Calculated properties

Compound & System & Functional & Remark & Result & lab value \\
\hline
AlB2-type yttrium disilicide & ε = +3.6% along [1-100], all other strain components zero & SCAN+rVV10 & doubtful & energy relative to the unstrained cell 3.406 meV/atom & - \\
A15 Mo3Ge & - & mBEEF & - & calculated band gap 0.00 eV & band gap 0 eV (a metal, no gap) \\